Calculated properties

monoclinic MoW$_5$ in No. 12 | DFT (PBEsol) | mean first-shell distance at the W site: 2.887 Å
gamma′-Ni3Al in Pm-3m, +2% uniaxial strain along [001] | WC | total magnetic moment per atom: 0.1 Bohr magnetons per atom; vs lab value: unstrained Ni3Al (Pm-3m): saturation moment per atom 0.0563 μB (magnetization measurement)
monoclinic Cu$_2$SiS$_3$, biaxially strained by +1.5% in the (001) plane | r²SCAN+D3(BJ) | one-third of the trace of the high-frequency dielectric tensor: 7.813 | isotropically averaged refractive index n(λ → ∞): 2.795
tetragonal ZrRu$_4$Zn$_2$Ge in No. 123 | DFT (r2SCAN) | mean density of states in a window of roughly ±0.2 eV centred on E$_F$: 0.901 states/eV per atom
rhombohedral BaMgSe$_2$ in No. 160 | HSE12s | theoretical VBM–CBM gap: 2.7 eV
cubic NaAgS in No. 216 | DFT (PBEsol) | ν (Hill average): 0.321 | longitudinal acoustic velocity (polycrystalline average): 4.141 km/s | transverse elastic wave velocity in the polycrystal: 2.126 km/s | θ$_D$ from the mean sound velocity: 261.5 K
Na4RaP2 in R-3m, -3% uniaxial strain along [1-100] | r²SCAN+D3(BJ)+SOC | theoretical VBM–CBM gap: 1.2 eV
Sr2Au3Ge in R-3m, -0.75% biaxial strain in the (0001) plane | hybrid DFT (HSE06) (remark: without LO-TO splitting) | highest phonon wavenumber at q = 0 (without LO–TO splitting): 148 1/cm
orthorhombic Tl$_2$H$_2$I$_3$Br in No. 42, biaxially strained by -0.5% in the (001) plane | DFT (r2SCAN) | strain energy E$_s$: 0.147 meV atom⁻¹ | mean in-plane stress (negative in compression): -0.147 GPa
rhombohedral CaAgSCl in No. 166 | PET-OMat-S+D3(BJ) (machine-learned potential) | volume per atom: 23 Å³/atom
tetragonal EuC$_2$ in No. 139, biaxially strained by +2% in the (001) plane | PET-OMat-S (machine-learned potential) (remark: without LO-TO splitting) | highest phonon wavenumber at q = 0 (without LO–TO splitting): 1756 1/cm; vs lab value: unstrained EuC2 (C2/c): highest zone-centre phonon 1837 cm⁻¹ (powder, Raman)
tetragonal ordered In$_{0.5}$Ga$_{0.5}$ in No. 123 | hybrid DFT (HSE06) | mean density of states in a window of roughly ±0.2 eV centred on E$_F$: 0.354 states/eV per atom